First-principles data

PBEsol predicts that Ga4AlN4Sb (Imm2) has an average volume per atom of 13.5 Å³/atom.

optB88-vdW predicts that Ag₂TeBr₆ (R3̄) has an average volume per atom of 29.6 Å³/atom.

PBEsol gives TiRuRhMg (F4̄3m) an average volume per atom of 14.3 Å³/atom.

PBEsol+U gives SrPbFeBiO6 (F-43m) (remark: not the ground state; doubtful) an average volume per atom of 13.3 Å³/atom.

OFR2 gives Ba2InAsO6 (Fm-3m) an average volume per atom of 13.1 Å³/atom.

r2SCAN+D3(BJ) predicts that WSTe (R3m) (at 3 GPa) has an average volume per atom of 20.3 Å³/atom.

MS0 gives SrTaPt (P4/nmm) an average volume per atom of 25.4 Å³/atom.

r2SCAN predicts that CGe₂Si₅ (R3m) has an average volume per atom of 18.3 Å³/atom.

HSEsol predicts that 10H-silicon carbide (P3m1) (at 16 GPa) has an average volume per atom of 9.6 Å³/atom. As measured, SiC (P3m1) at ambient pressure has a volume of 10.34 Å³/atom (diffraction).

Stillinger-Weber (force field) predicts that HgZn₅S₄Te₂ (R3) has an average volume per atom of 23.7 Å³/atom.

r2SCAN predicts that PtHgF₆ (R3̄) has an average volume per atom of 14.1 Å³/atom.

PBEsol predicts that CdAlSbTe (R3m) has an average volume per atom of 31.5 Å³/atom.

SevenNet-l3i5 (machine-learned potential) gives Ta₂Si₃C₅ (P3m1) (-0.75% uniaxial strain along [0001]) an average volume per atom of 11.9 Å³/atom.

HSE06 gives ordered Cd₀.₂₅Mg₀.₇₅O (R3̄m) an average volume per atom of 10.2 Å³/atom.

r2SCAN gives MgHf₂Rh (P4mm) (at 6 GPa) an average volume per atom of 18.1 Å³/atom.

PBEsol gives RbTlPdF₃Br (Pm) (-1% biaxial strain in the (001) plane) an average volume per atom of 21.9 Å³/atom.

HISS predicts that HfPd₂Cu (I4/mmm) has an average volume per atom of 15.3 Å³/atom.

r2SCAN predicts that ordered Sc₀.₅In₀.₅N (P3m1) (-4.5% uniaxial strain along [1-100]) has an average volume per atom of 14.8 Å³/atom.

r2SCAN predicts that ZrAu₂ (I4/mmm) has an average volume per atom of 18.7 Å³/atom.

r2SCAN+rVV10 gives ilmenite-type nickel titanate (+1.5% uniaxial strain along [1-100]) (remark: not the ground state) an average volume per atom of 10.0 Å³/atom. Experiment gives unstrained NiTiO3 (R-3) a volume of 10.08 Å³/atom (diffraction).

r2SCAN gives hcp cobalt (P6₃/mmc) (+2% uniaxial strain along [1-100]) an average volume per atom of 10.7 Å³/atom. When unstrained Co (P63/mmc) is measured, the volume is 11.07 Å³/atom (diffraction).

r2SCAN gives WRu₃Si₂ (P4/mmm) an average volume per atom of 13.1 Å³/atom.

MACE-MPA-0 (machine-learned potential) predicts that KLaO₂ (P6₃/mmc) has an average volume per atom of 19.2 Å³/atom. Measurements on KLaO2 (R-3m) find a volume of 18.49 Å³/atom (diffraction).

WC predicts that MgNi₃Ag₂ (P3̄m1) has an average volume per atom of 13.6 Å³/atom.

PBEsol gives SrCu₃ (R3̄m) an average volume per atom of 19.3 Å³/atom.

r2SCAN predicts that ScInAl₂N₄ (P2/m) (at 4 GPa) has an average volume per atom of 10.0 Å³/atom.

MS1 predicts that MgZrSe₂ (P6₃/mmc) has an average volume per atom of 20.3 Å³/atom.

PBEsol gives α-PbO2-type tin dioxide an average volume per atom of 11.9 Å³/atom. In the lab, SnO2 (P42/mnm) shows a volume of 11.92 Å³/atom (diffraction).

r2SCAN+SOC predicts that MgHfAs2 (R-3m) has an average volume per atom of 20.5 Å³/atom.

TPSS predicts that NaAuS₂ (Pmmm) has an average volume per atom of 23.6 Å³/atom.

optB88-vdW gives MgNi₃S₄ (P4̄3m) an average volume per atom of 17.3 Å³/atom.

r2SCAN predicts that M'-lutetium tantalate (P2/c) has an average volume per atom of 12.0 Å³/atom. Experiment gives LuTaO4 (P2/c) a volume of 11.92 Å³/atom (diffraction).